{"formula": "Mg2Pb5S5Se2", "sg": "Cm", "case": "-3% uniaxial strain along [010]", "xc": "r²SCAN", "lattice constant a [Å]": 18.19, "unit-cell edge length b [Å]": 3.965, "cell length c [Å]": 10.19, "ρ_calc [g/cm³]": 6.768, "average nearest-neighbor distance [Å]": 2.752, "d_min(Se–first shell) [Å]": 2.842}
{"formula": "Bi4SSeTe4", "sg": "R3m", "case": "+2% uniaxial strain along [11-20]", "xc": "r2SCAN+rVV10", "lattice constant a [Å]": 4.295, "cell length c [Å]": 60.44, "ρ_calc [g/cm³]": 7.429, "average nearest-neighbor distance [Å]": 3.023, "d_min(S–first shell) [Å]": 3.010, "d_max from S to its first coordination shell [Å]": 3.039}
{"formula": "In3Al2BP6", "sg": "P3m1", "case": "at 3 GPa", "xc": "r²SCAN", "lattice constant a [Å]": 3.876, "cell length c [Å]": 19.25, "ρ_calc [g/cm³]": 3.945, "average nearest-neighbor distance [Å]": 2.306, "d_min(B–first shell) [Å]": 1.927, "d_max from B to its first coordination shell [Å]": 1.927}
{"formula": "Cr₂BiTe₆", "sg": "P3̄1m, #162", "case": "alternating spin-up and spin-down (0001) planes", "xc": "GGA-PBEsol", "lattice constant a [Å]": 7.148, "cell length c [Å]": 5.567, "ρ_calc [g/cm³]": 7.271, "average nearest-neighbor distance [Å]": 2.741}
{"formula": "AuCl3", "sg": "P21/c", "case": "-0.5% biaxial strain in the (001) plane", "xc": "HSE06+D3", "lattice constant a [Å]": 6.677, "unit-cell edge length b [Å]": 11.20, "cell length c [Å]": 6.697, "ρ_calc [g/cm³]": 4.440, "average nearest-neighbor distance [Å]": 2.267, "d_min(Au–first shell) [Å]": 2.241, "measured": "AuCl3 (P21/c): a = 6.57, b = 11.04, c = 6.44 Å (X-ray cell quoted from Acta Cryst. 11, on the paper's own axes); unstrained AuCl3 (monoclinic, P21/c): density 4.7 g/cm³ (298 K)"}
{"formula": "Cr₅Ir", "sg": "P4/mmm, #123", "case": "under 4 GPa pressure", "xc": "GGA-PBEsol", "lattice constant a [Å]": 2.803, "cell length c [Å]": 8.792, "ρ_calc [g/cm³]": 10.87, "average nearest-neighbor distance [Å]": 2.427, "d_min(Cr–first shell) [Å]": 2.386, "d_max from Cr to its first coordination shell [Å]": 2.803}
{"formula": "GaAlS3", "sg": "Cmc21", "xc": "HSE06+D3", "lattice constant a [Å]": 3.591, "unit-cell edge length b [Å]": 18.73, "cell length c [Å]": 5.856, "ρ_calc [g/cm³]": 3.252, "average nearest-neighbor distance [Å]": 2.275, "d_min(Al–first shell) [Å]": 2.359}
{"formula": "C₁₄H₂₄N₂NiO₁₅P₄", "sg": "C2/c, #15", "case": "under 1 GPa pressure", "xc": "r2SCAN+rVV10", "lattice constant a [Å]": 18.53, "unit-cell edge length b [Å]": 17.25, "cell length c [Å]": 7.034, "ρ_calc [g/cm³]": 2.023, "average nearest-neighbor distance [Å]": 1.170, "d_min(N–first shell) [Å]": 1.331}
{"formula": "FePb₂C₆P₆", "sg": "P3̄, #147", "xc": "rVV10", "lattice constant a [Å]": 7.780, "cell length c [Å]": 6.611, "ρ_calc [g/cm³]": 3.490, "average nearest-neighbor distance [Å]": 1.817}
{"formula": "Hf₂GaC", "sg": "R3m, #160", "case": "under 6 GPa pressure", "xc": "r²SCAN", "lattice constant a [Å]": 3.227, "cell length c [Å]": 20.83, "ρ_calc [g/cm³]": 11.64, "average nearest-neighbor distance [Å]": 2.401, "d_min(Hf–first shell) [Å]": 2.223, "d_max from Hf to its first coordination shell [Å]": 2.261}
{"formula": "MgZnSiAl₂", "sg": "I4mm, #107", "case": "under uniaxial strain of +3% in the [110] direction", "xc": "r²SCAN", "lattice constant a [Å]": 4.058, "cell length c [Å]": 10.80, "ρ_calc [g/cm³]": 3.209, "average nearest-neighbor distance [Å]": 2.541, "d_min(Mg–first shell) [Å]": 2.979, "d_max from Mg to its first coordination shell [Å]": 3.517}
{"formula": "La₂Ni₂O₇", "sg": "Fd3̄m, #227", "xc": "HSE", "lattice constant a [Å]": 10.16, "ρ_calc [g/cm³]": 6.417, "average nearest-neighbor distance [Å]": 2.010}
{"formula": "SiBi₄Se₇", "sg": "P3̄m1, #164", "case": "-1.5% isotropic strain within the (0001) plane", "xc": "r2SCAN+rVV10", "lattice constant a [Å]": 4.030, "cell length c [Å]": 23.11, "ρ_calc [g/cm³]": 7.238, "average nearest-neighbor distance [Å]": 2.832, "d_min(Si–first shell) [Å]": 2.760, "d_max from Si to its first coordination shell [Å]": 2.760}
{"formula": "MgCu2SiS4", "sg": "Pmn21", "case": "-1% biaxial strain in the (001) plane", "xc": "HSE", "lattice constant a [Å]": 7.486, "unit-cell edge length b [Å]": 6.400, "cell length c [Å]": 6.240, "ρ_calc [g/cm³]": 3.419, "average nearest-neighbor distance [Å]": 2.210, "d_min(Mg–first shell) [Å]": 2.423, "measured": "MgCu2SiS4 (Pmn21): a = 7.563, b = 6.448, c = 6.179 Å (single crystal, single-crystal X-ray diffraction, on the paper's own axes); unstrained MgCu2SiS4 (orthorhombic, Pmn21): density 3.392 g/cm³ (from X-ray cell)"}
{"formula": "LaOs₄As₁₂", "sg": "Im3̄, #204", "xc": "r²SCAN", "lattice constant a [Å]": 8.578, "ρ_calc [g/cm³]": 9.464, "average nearest-neighbor distance [Å]": 2.508, "d_min(Os–first shell) [Å]": 2.462, "d_max from Os to its first coordination shell [Å]": 2.462, "measured": "a = 8.544 Å"}
{"formula": "LaHgSbS", "sg": "R-3m", "xc": "r²SCAN", "lattice constant a [Å]": 4.752, "cell length c [Å]": 35.83, "ρ_calc [g/cm³]": 7.015, "average nearest-neighbor distance [Å]": 2.846, "d_min(S–first shell) [Å]": 2.844, "d_max from S to its first coordination shell [Å]": 2.883}
{"formula": "SrIrGe₃", "sg": "I4mm, #107", "case": "under uniaxial strain of +1.5% in the [110] direction", "xc": "r²SCAN", "lattice constant a [Å]": 4.505, "cell length c [Å]": 10.06, "ρ_calc [g/cm³]": 8.097, "average nearest-neighbor distance [Å]": 2.608, "d_min(Sr–first shell) [Å]": 3.278, "d_max from Sr to its first coordination shell [Å]": 3.554}
{"formula": "SrPbGe₂O₆", "sg": "Fm3̄m, #225", "xc": "HSE", "lattice constant a [Å]": 7.635, "ρ_calc [g/cm³]": 8.000, "average nearest-neighbor distance [Å]": 2.067, "d_min(O–first shell) [Å]": 1.909, "d_max from O to its first coordination shell [Å]": 1.909}
{"formula": "C10H8Br2Fe", "sg": "P21", "case": "at 4 GPa", "xc": "r2SCAN+D3(BJ)", "lattice constant a [Å]": 5.774, "unit-cell edge length b [Å]": 9.522, "cell length c [Å]": 7.374, "ρ_calc [g/cm³]": 2.854, "average nearest-neighbor distance [Å]": 1.227, "d_min(Br–first shell) [Å]": 1.864, "measured": "C10H8Br2Fe (P21): a = 6.229, b = 10.024, c = 7.835 Å (single crystal, 100 K, single-crystal X-ray diffraction, on the paper's own axes)"}
{"formula": "UCuP2", "sg": "I4/mmm", "xc": "GGA-PBEsol", "lattice constant a [Å]": 3.723, "cell length c [Å]": 18.19, "ρ_calc [g/cm³]": 9.578, "average nearest-neighbor distance [Å]": 2.534, "measured": "a = 3.803 Å (tabulated in-plane U-U distance); UCuP2 (tetragonal): density 9.01 g/cm³"}
{"formula": "Ca₄CdSn₂", "sg": "R3̄m, #166", "case": "under 6 GPa pressure", "xc": "r²SCAN", "lattice constant a [Å]": 5.154, "cell length c [Å]": 25.12, "ρ_calc [g/cm³]": 4.397, "average nearest-neighbor distance [Å]": 3.116, "d_min(Sn–first shell) [Å]": 3.092, "d_max from Sn to its first coordination shell [Å]": 3.212}
{"formula": "hexagonal BN", "case": "under uniaxial strain of +1.5% in the [11̄00] direction", "xc": "r2SCAN+rVV10", "lattice constant a [Å]": 2.528, "cell length c [Å]": 6.540, "ρ_calc [g/cm³]": 2.299, "average nearest-neighbor distance [Å]": 1.449, "d_min(N–first shell) [Å]": 1.449, "d_max from N to its first coordination shell [Å]": 1.461, "measured": "unstrained BN (graphite-like, P63/mmc): density 2.25 g/cm³ (crystal specific gravity); unstrained BN (hexagonal (B12), P63/mmc): a = 2.51, c = 6.7 Å"}
{"formula": "ZnSb₂O₆", "sg": "C2/m, #12", "case": "under 15 GPa pressure", "xc": "HSE", "lattice constant a [Å]": 9.629, "unit-cell edge length b [Å]": 3.717, "cell length c [Å]": 6.204, "ρ_calc [g/cm³]": 6.769, "average nearest-neighbor distance [Å]": 1.890, "d_min(Zn–first shell) [Å]": 1.904, "measured": "ZnSb2O6 (ordonezite, P42/mnm) at ambient pressure: density 6.64 g/cm³"}
{"formula": "Ga₇N₅P₂", "sg": "I4̄m2, #119", "case": "under uniaxial strain of -2% in the [001] direction", "xc": "r²SCAN", "lattice constant a [Å]": 3.419, "cell length c [Å]": 32.38, "ρ_calc [g/cm³]": 5.440, "average nearest-neighbor distance [Å]": 2.033, "d_min(P–first shell) [Å]": 2.256, "d_max from P to its first coordination shell [Å]": 2.257}
{"formula": "YScInN₃", "sg": "Imm2, #44", "case": "under uniaxial strain of +0.75% in the [001] direction", "xc": "GGA-PBEsol", "lattice constant a [Å]": 3.307, "unit-cell edge length b [Å]": 4.682, "cell length c [Å]": 9.897, "ρ_calc [g/cm³]": 6.300, "average nearest-neighbor distance [Å]": 2.290, "d_min(Sc–first shell) [Å]": 2.249}
{"formula": "HgZnSSe", "sg": "R3m", "case": "-3% biaxial strain in the (0001) plane", "xc": "GGA-PBEsol", "lattice constant a [Å]": 3.912, "cell length c [Å]": 20.76, "ρ_calc [g/cm³]": 6.827, "average nearest-neighbor distance [Å]": 2.410, "d_min(Hg–first shell) [Å]": 2.483, "d_max from Hg to its first coordination shell [Å]": 2.609}
{"formula": "Si₂H₈N₂", "sg": "P2₁/c, #14", "case": "under 2 GPa pressure", "xc": "HSE06+D3", "lattice constant a [Å]": 5.082, "unit-cell edge length b [Å]": 5.895, "cell length c [Å]": 8.044, "ρ_calc [g/cm³]": 1.381, "average nearest-neighbor distance [Å]": 1.247, "average of the 2 shortest interatomic distances from the Si site [Å]": 1.482}
{"formula": "ordered Hf₃Te₀.₇₅S₀.₂₅", "sg": "P1, #1", "case": "+3.6% isotropic strain within the (001) plane", "xc": "r²SCAN", "lattice constant a [Å]": 5.669, "unit-cell edge length b [Å]": 8.600, "cell length c [Å]": 8.176, "ρ_calc [g/cm³]": 11.94, "average nearest-neighbor distance [Å]": 2.821, "d_min(Hf–first shell) [Å]": 2.659}
{"formula": "C15 NbCr₂", "case": "under 4.5 GPa pressure", "xc": "r²SCAN", "lattice constant a [Å]": 6.857, "ρ_calc [g/cm³]": 8.113, "average nearest-neighbor distance [Å]": 2.564, "d_min(Nb–first shell) [Å]": 2.843, "d_max from Nb to its first coordination shell [Å]": 2.969, "(V − V0)/V0 [%]": -1.748, "measured": "NbCr2 (Fd-3m) at ambient pressure: a = 6.974 Å (diffraction), density 7.7 g/cm³"}
{"formula": "Zr₃TiC₂Sn₂", "sg": "P3m1, #156", "case": "under uniaxial strain of +3.6% in the [112̄0] direction", "xc": "r²SCAN", "lattice constant a [Å]": 3.338, "cell length c [Å]": 14.30, "ρ_calc [g/cm³]": 6.870, "average nearest-neighbor distance [Å]": 2.441, "d_min(Ti–first shell) [Å]": 2.163, "d_max from Ti to its first coordination shell [Å]": 2.234}
{"formula": "Zn6S5Te", "sg": "R3", "xc": "r²SCAN", "lattice constant a [Å]": 6.735, "cell length c [Å]": 19.16, "ρ_calc [g/cm³]": 4.502, "average nearest-neighbor distance [Å]": 2.360}
{"formula": "Fe₂CoNi₉", "sg": "P4/mmm, #123", "xc": "GGA-PBEsol", "lattice constant a [Å]": 3.476, "cell length c [Å]": 10.45, "ρ_calc [g/cm³]": 9.198, "average nearest-neighbor distance [Å]": 2.455}